- K3RbBr4 (potassium rubidium bromide) [#65], using the K3RbCl4 cell parameters: r²SCAN calculated E_gap 5.42 eV
- Ga2TaAsO8 [Cmmm], -3.6% biaxial strain in the (010) plane: PET-MAD-S 1.6+D3(BJ) (machine-learned potential) volume 9.6 Å3/atom
- C15 TiCo2, (110)-plane biaxial strain: +2%: r²SCAN volume 12.2 Å3/atom [measured: unstrained TiCo2 (Fd-3m): volume = 12.55 Å³/atom (diffraction)]
- Sr3Mg2CoO6 (strontium magnesium cobalt oxide) [#5]: r²SCAN CBM effective mass 0.58 m₀
- MgZn7O8 (magnesium zinc oxide) [#156], (0001)-plane biaxial strain: -3%: r²SCAN lattice parameter a 6.283 Å, c-axis length 5.352 Å, D_calc 5.535 g cm⁻³, mean nearest-neighbor separation 1.949 Å, shortest O–X distance (X in the first shell) 1.937 Å, maximum first-shell bond length around oxygen 1.960 Å
- Cs3Cd2Cl7 [I4/mmm]: r²SCAN E_f -1.89 eV per atom
- Cu8SnSi (copper tin silicide) [#83]: r²SCAN volume 12.5 Å3/atom
- KLaTe2 (potassium lanthanum telluride) [#166]: GGA-PBEsol bulk modulus 27 GPa
- LuSb2O4Cl [#123]: r2SCAN+D3(BJ) lowest zone-center optical phonon frequency (negative if imaginary) 75.09 cm-1, mean clamped-ion dielectric constant 5.560, polarization-averaged long-wavelength refractive index 2.358
- BeO [P42/mnm]: GGA-PBEsol (remark: without LO-TO splitting) top zone-centre optical mode 967 cm-1 [measured: BeO (bromellite, P63mc): highest zone-centre phonon = 1097 cm⁻¹ (Raman)]
- RbLiHgF6 (rubidium lithium mercury fluoride) [#149]: LDA+U (remark: doubtful: a missing or small moment may come from starting with too little spin, or none) average DOS within approximately ±0.2 eV of the Fermi level 1.055 states/eV per atom
- Sc3PtIn2 [P4/mmm]: r²SCAN volume 20.9 Å3/atom